Calculated properties

According to MACE-MPA-0 (machine-learned potential), SrPb (space group Cmcm, #63) (+1% [100] uniaxial strain) has an atomic volume of 37.4 Å³/atom. When unstrained SrPb (Cmcm) is measured, the volume is 35.66 Å³/atom (diffraction).

At the PBEsol level, Mg3ReH7 (space group P6_3/mmc, #194) shows a density of 4.203 g/cm3, a ⟨d_NN⟩ of 1.832 Å, a unit-cell edge length a of 4.786 Å, a c of 10.60 Å and an average distance from the Mg site to the atoms in its nearest-neighbour shell of 2.269 Å. In experiments on Mg3ReH7 (P63/mmc), a = 4.862, c = 10.594 Å (X-ray powder diffraction).

According to PBE, manganese disulphide (MnS2) (space group Pnnm, #58) has an atomic volume of 14.2 Å³/atom. Experimentally, MnS2 (Pa-3) has a volume of 18.76 Å³/atom (diffraction).

According to PET-OMat-S (machine-learned potential), HfCoNiSi2 (space group I-4m2, #119) has an atomic volume of 13.4 Å³/atom.

According to r2SCAN, LiNbSO (space group Pmm2, #25) (-1.6% [100] uniaxial strain) has a N(E) within ~0.2 eV of E_F of 0.285 states/eV per atom and a Fermi velocity averaged over the Fermi surface of 2.916 10⁵ m/s.

At the PBEsol level, Ag3Zn3Sn2 (space group Pm, #6) (+0.5% (010) biaxial strain) shows a N(E) within ~0.2 eV of E_F of 0.290 states/eV per atom, a strain energy E_s of 0.148 meV per atom and an average in-plane stress (tensile positive) of 0.454 GPa.

According to PBE, Sc2GaAlN4 (space group R3m, #160) has a static dielectric constant ε_0 of 51.0.

According to PBE, 4H-germanium (+1.5% (0001) biaxial strain) has a frequency of the lowest Γ-point optical mode (negative values denote imaginary frequencies) of 45.98 cm⁻¹.

At the LDA level, niobium(IV) sulfide (NbS2) (space group P-3m1, #164) shows an atomic volume of 17.7 Å³/atom.

At the PET-OMat-S (machine-learned potential) level, CoNi2Al (space group R-3m, #166) shows an elastic stiffness coefficient c44 of 71.68 GPa, a ν_H of 0.308, a longitudinal acoustic velocity (polycrystalline average) of 6.052 km/s, a polycrystalline transverse sound velocity of 3.185 km/s and a Debye temperature from elastic constants of 468.6 K.

According to rVV10, ordered CdTe0.5Se0.5 (space group P4mm, #99) has an atomic volume of 28.4 Å³/atom.

At the MACE-MPA-0 (machine-learned potential) level, Mg2SnGeO6 (space group R3, #146) (+1.6% [1-100] uniaxial strain) shows an atomic volume of 11.0 Å³/atom.

At the mBJ level, paraelectric lithium metaniobate (space group R-3c, #167) (-3% (0001) biaxial strain) shows a calculated direct band gap of 3.623 eV. Experimentally, unstrained LiNbO3 (R3c) has a smallest direct gap of 3.9 eV (single crystal, 298 K, direct transition).

At the HSE06@PBE level, ordered Si0.5Sn0.5 (space group P6_3/mmc, #194) shows a calculated electronic band gap of 0.79 eV.

At the PW91 level, Mg2STe (space group P-4m2) shows an atomic volume of 28.7 Å³/atom.

According to PBE, CsRbMnCl4 (space group I4mm) (no spin) has a calculated electronic band gap of 0.00 eV.

At the PET-OMat-S (machine-learned potential) level, ordered ZnS0.5Se0.5 (space group P3m1, #156) (+2% (11-20) biaxial strain) shows a strain energy E_s of 6.191 meV per atom and an average in-plane stress (tensile positive) of 2.254 GPa.

At the PBEsol level, HfTa2NbN4 (space group P-6m2, #187) (+1.2% (0001) biaxial strain) shows a N(E) within ~0.2 eV of E_F of 0.210 states/eV per atom, a strain energy E_s of 6.787 meV per atom and an average in-plane stress (tensile positive) of 8.482 GPa.

At the HSE06@PBE level, ordered SnS1.25Se0.75 (space group Cm, #8) (-3% (100) biaxial strain) shows a calculated electronic band gap of 0.78 eV. Experimentally, unstrained SnS1.25Se0.75 (alloy, P-3m1) has an optical gap of 1.71 eV (300 K, piezoreflectance).

At the HSE06@PBE level, Rb4ZnHgCl8 (space group Pm) shows a calculated electronic band gap of 4.44 eV.

At the MACE-MPA-0 (machine-learned potential) level, ScIn3O6 (space group R3, #146) shows an atomic volume of 12.9 Å³/atom.

According to GLLB-SC, InAlPAs (space group Pmm2, #25) (+1% [001] uniaxial strain) has a calculated direct band gap of 2.055 eV.

At the PBEsol level, HfPdAl (space group F-43m, #216) shows a density of 8.948 g/cm3, a ⟨d_NN⟩ of 2.659 Å, a unit-cell edge length a of 6.140 Å and a mean Pd-site bond distance (CN = 8) of 2.659 Å.

According to PBE, Si3P4 (space group P63) (remark: doubtful: the gap is so narrow that the bands may be inverted) has an effective mass of electrons of 0.51 m_e.